triclinic AlGa₃In₂AsP₅ in #1
functional: rSCAN
remark: doubtful: it includes the strain energy of another functional's geometry
formation energy from the elements: -0.49 eV per atom

monoclinic ordered Hf₀.₅Zr₀.₅N in #12
functional: SevenNet-l3i5 (machine-learned potential)
formation energy from the elements: -1.72 eV per atom

orthorhombic Ti₃O₅ in #63
functional: PBEsol
formation energy from the elements: -3.03 eV per atom
measured: Ti3O5 (α): formation enthalpy = -2460.5 kJ/mol (298 K)

TiCoSi in Pnma
functional: PBE
remark: doubtful: it includes the strain energy of another functional's geometry
formation energy from the elements: -0.80 eV per atom

trigonal VTeSe in #156
functional: PBE+D3(BJ)
formation energy from the elements: -0.50 eV per atom

C54 TiSi₂ in #70
functional: PBE
remark: doubtful: it includes the strain energy of another functional's geometry
formation energy from the elements: -0.55 eV per atom
measured: formation enthalpy = -42.9 kcal/mol (orthorhombic)

rhombohedral ordered In₀.₄Ga₀.₄Al₀.₂As in #160
functional: PBEsol
formation energy from the elements: -0.26 eV per atom

orthorhombic W₃SiGe₅ in #42
functional: SevenNet-l3i5 (machine-learned potential)
formation energy from the elements: -0.02 eV per atom

Ba2LaNbO6 in C2/m
functional: PBEsol
remark: doubtful: it includes the strain energy of another functional's geometry
formation energy from the elements: -3.19 eV per atom

Si2GeO6 in C222
functional: PBE
formation energy from the elements: -2.37 eV per atom

monoclinic ZrCl₄ in #13
functional: revPBE
remark: doubtful: it includes the strain energy of another functional's geometry
formation energy from the elements: -1.76 eV per atom
measured: formation enthalpy = -980.5 kJ/mol (single crystal, 298 K)

orthorhombic VLaN₂F₂ in #74
functional: PET-MAD-S 1.6 (machine-learned potential)
formation energy from the elements: -2.36 eV per atom

monoclinic ordered Pb₂Mo₀.₅W₀.₅O₅ in #8
functional: PBEsol
remark: doubtful: it includes the strain energy of another functional's geometry
formation energy from the elements: -1.68 eV per atom

YLuSiGeO7 in P1
functional: PBEsol
formation energy from the elements: -3.00 eV per atom

rhombohedral AlAg₄ in #166
functional: MACE-MPA-0 (machine-learned potential)
formation energy from the elements: -0.02 eV per atom

monoclinic GaIn₂Sc₃N₆ in #12
functional: MACE-MPA-0+D3(BJ) (machine-learned potential)
formation energy from the elements: -0.99 eV per atom

orthorhombic PbCs₂GeI₆ in #26
functional: revPBE
remark: doubtful: it includes the strain energy of another functional's geometry
formation energy from the elements: -0.88 eV per atom

B2 RuZr
functional: r²SCAN
formation energy from the elements: -0.73 eV per atom
measured: formation enthalpy = -137 kJ/mol (calorimetry)

orthorhombic PbBaS₂O₈ in #26
functional: PBE
formation energy from the elements: -1.86 eV per atom

triclinic Pb₃SnBa₄S₈ in #1
functional: r²SCAN
formation energy from the elements: -1.54 eV per atom

tetragonal SnCuO₂ in #99, 2D sheet, 1 layer thick
functional: LDA
formation energy from the elements: -0.93 eV per atom

orthorhombic NbTiO₄ in #65
functional: vdW-DF-cx
formation energy from the elements: -3.01 eV per atom

KTiSn2O6 in Amm2
functional: LDA
remark: doubtful: it includes the strain energy of another functional's geometry
formation energy from the elements: -2.07 eV per atom

rhombohedral Y₂O₃ in #167
functional: optB86b-vdW
remark: doubtful: it includes the strain energy of another functional's geometry
formation energy from the elements: -3.80 eV per atom
measured: Y2O3 (C): formation enthalpy = -3.9494 eV/atom (298 K)

orthorhombic ordered CdS₀.₅Se₀.₅ in #31
functional: MACE-MPA-0 (machine-learned potential)
formation energy from the elements: -0.64 eV per atom

Sc4AlInN6 in Pmmn
functional: PBE
formation energy from the elements: -1.33 eV per atom

rhombohedral Mo₂Ta₂O₁₁ in #166
functional: PBE+D3(BJ)
formation energy from the elements: -2.38 eV per atom

trigonal Hf₃SeS₅ in #157, 2D sheet, 1 layer thick
functional: PET-OMAD-S+D3(BJ) (machine-learned potential)
formation energy from the elements: -1.50 eV per atom

monoclinic ordered CoGe₀.₅Si₀.₅ in #4
functional: PBE
remark: doubtful: it includes the strain energy of another functional's geometry
formation energy from the elements: -0.29 eV per atom

cubic Nb₄C₃N in #221
functional: PBE
formation energy from the elements: -0.73 eV per atom

In3Ga3P3SbAs2 in Cm
functional: PBEsol
formation energy from the elements: -0.17 eV per atom

monoclinic BiSbAs₂SeTe₅ in #8
functional: PET-MAD-S 1.6+D3(BJ) (machine-learned potential)
formation energy from the elements: -0.09 eV per atom